Q: What does DFT-r2SCAN give for Ti4PdZn in P4/mmm?
A: The formation energy is -0.32 eV/atom.

Q: What does DFT-r2SCAN give for B2O3-I?
A: The density is 2.53 g/cm³, the energy above competing phases is -1284 meV/atom and the cohesive energy is 6.72 eV/atom.
Measurements on B2O3 (P3121) find a density of 2.56 g/cm³ (B2O3-I (hexagonal)) and a cohesive energy of 6.4718 eV per atom (hexagonal, 0 K).

Q: What does DFT-r2SCAN give for Fe6AlGe in P4/mmm?
A: The largest atomic moment is 2.65 μB, the magnetisation is 1.77 T, the size of the spin polarisation at Fermi level is 26 % and the lead of parallel spins over the best other order is 114 meV per magnetic atom.

Task: estimate the DFT-r2SCAN result for Ti4CN2(130) in Cmcm.
Answer: surface energy 2.05 J/m2

Q: What does DFT-HSE06 give for Mg2ScSbO6 in R3?
A: The calculated least direct gap is 5.79 eV.

Q: What does DFT-r2SCAN give for Nb2Cr2C3 in P4/mmm?
A: The net magnetic moment is 0.00 μB/atom.

Task: estimate the DFT-r2SCAN result for Ca3Ni7B2(0001) in R-3m (NSP calculation).
Answer: surface energy 1.33 J/m2

Q: What does DFT-HSE06 give for InVO4 in Cmcm?
A: The calculated least direct gap is 4.70 eV and the calculated band gap with spin-orbit coupling is 4.70 eV.

Task: estimate the the Wannier-Mott model (on r2SCAN's masses and permittivity) result for AgAl5S8 in F-43m (remark: by the Wannier-Mott model).
Answer: calculated binding energy of the exciton that the optical gap counts 0.08 eV

Q: What does r2SCAN+U give for Sr2CoGe2O7 in C2/c?
A: The volume is 14.6 Å³/atom.
Experiment gives Sr2CoGe2O7 (P-421m) a volume of 14.81 Å³/atom (diffraction).

Q: What does r2SCAN+rVV10 give for CaPt2In7(103) in I4/mmm?
A: The work function is 3.59 eV.

Task: estimate the DFT-r2SCAN result for LaNiGa in P21/c.
Answer: formation energy -0.61 eV/atom

Q: What does DFT-HSE06 give for scheelite ZrGeO4?
A: The Young's modulus in HSE06 is 260 GPa, the shear modulus is 99 GPa, the bulk modulus is 231 GPa, the shear modulus of the softest plane and direction is 79.7 GPa and the minimum thermal conductivity is 1.847 W/(m K).
In the lab, it shows a bulk modulus of 238 GPa (high-pressure angle-dispersive powder X-ray diffraction).

Task: estimate the the RPA on a second structure type (on r2SCAN's orbitals) result for ZrPtPb in F-43m.
Answer: relative energy of the ZrBeSi-type form by the RPA 264 meV per atom and absolute RPA energy difference from the ZrBeSi-type form 264 meV per atom

Q: What does DFT-r2SCAN give for Nb3N2(01-12) in R-3c?
A: The work function is 3.29 eV.

Q: What does the RPA on formation and cohesion (on r2SCAN's orbitals) give for ScBC in Cmcm?
A: The formation energy by the RPA is -0.60 eV per atom and the cohesive energy by the RPA is 6.15 eV per atom.

Q: What does DFT-r2SCAN give for GaOF in Pnma?
A: The calculated least direct gap is 3.79 eV.

Q: What does DFT-r2SCAN give for VFeCoGa in F-43m?
A: The formation energy is -0.24 eV/atom.

Task: estimate the DFT-r2SCAN result for monoclinic FeAsO4 in P21/c.
Answer: net magnetic moment 0.00 μB/atom

Task: estimate the r2SCAN+DMFT at 600 K with no U on the anions, paramagnetic result for AgSnF6 in P-1 (double counting: following, bands: r2scan, kelvin: 600).
Answer: paramagnet's gap by DMFT 2.2 eV, paramagnet's largest lasting local moment along one axis by DMFT 0.76 μB and largest instantaneous local moment along one axis by DMFT 0.88 μB

Task: estimate the PBEsol+U+V (each end's U and V by linear response) result for LiVSiO4 in Cmcm.
Answer: mean voltage for removing all the Li, by PBEsol+U+V 3.85 V

Q: What does DFT-r2SCAN give for Ba8As5H in C2?
A: The volume is 35.2 Å³/atom.

Task: estimate the DFT-HSE06 result for stannite Cu2HgSnTe4.
Answer: calculated band gap 0.37 eV

Task: estimate the DFT-r2SCAN result for the (01-12) surface of Zr2NiAl3 in R-3m.
Answer: surface energy 2.02 J/m2

Task: estimate the DFT-r2SCAN result for the (112) surface of Pt7InSi2 in I4/mmm.
Answer: surface energy 1.71 J/m2

Task: estimate the r2SCAN+rVV10 result for HfMoSb4 in Cm.
Answer: bulk modulus 101 GPa

Task: estimate the DFT-r2SCAN result for rutile MgF2 in P42/mnm.
Answer: bulk modulus 105 GPa
When MgF2 (P42/mnm) is measured, the bulk modulus is 101.5 GPa (rutile, single crystal, 293 K, adiabatic, Hill average from single-crystal constants, ultrasonic pulse).

Q: What does DFT-r2SCAN give for Y4RuGa12(100) in Im-3m?
A: The surface energy is 1.21 J/m2.

Task: estimate the r2SCAN+rVV10 result for rhombohedral BiAlO3.
Answer: volume 11.0 Å³/atom

Task: estimate the r2SCAN+U result for K3NaFe2O8 in P-3m1.
Answer: calculated band gap 2.06 eV

Q: What does DFT-r2SCAN give for the (11-20) surface of Ti2MnFe3 in P63/mmc?
A: The surface energy is 2.47 J/m2.

Q: What does r2SCAN+rVV10 give for Li2CaI4 in P4122?
A: The net magnetic moment is 0.00 μB/atom.